* tetragonal BiFe2Pd9 in I4/mmm, at 5 GPa: DFT (r2SCAN) (remark: not the ground state) density of states within about 0.4 eV of the Fermi energy 0.623 states/eV per atom, spin polarisation near the Fermi level -40.97 %, highest spin moment of any atom 3.613 Bohr magnetons
* tetragonal Al3La2Zn5 in P-4m2: DFT (r2SCAN) crystallographic density D_x 5.718 g cm⁻³, average nearest-neighbor distance 2.691 Å, length of lattice vector a 4.343 Å, c 10.56 Å, average distance from the Al site to its first coordination shell 2.617 Å
* antiperovskite Ba3OSn, at 6 GPa: MACE-MPA-0 (machine-learned potential) volume per atom 29.6 Å³/atom [observed: Ba3OSn (Pm-3m) at ambient pressure: volume = 32.34 Å³/atom (diffraction)]
* monoclinic AgAuK2Se2 in C2/m: r²SCAN+D3(BJ) enthalpy of formation -0.81 eV atom⁻¹
* In2SbAl2P5 in I-4m2, on the lattice of In2GaAl2P5: DFT (PBEsol) density of states within about 0.2 eV of the Fermi energy 0.281 states/eV per atom
* tetragonal ordered VMn2Ge0.5Si0.5 in P4/mmm, 33% unlike-species pairs, P4/mmm ordering: DFT (PBEsol) density of states within about 0.4 eV of the Fermi energy 0.951 states/eV per atom, energy measured from that of the P4/mmm ordering with an unlike-pair fraction of 100% 114.2 meV/atom
* cubic Pt4RuTa in F-43m: DFT (r2SCAN) bulk modulus B_0 255 GPa
* Ru3GaC in Pm-3m: hybrid DFT (HSE06) enthalpy of formation -0.06 eV atom⁻¹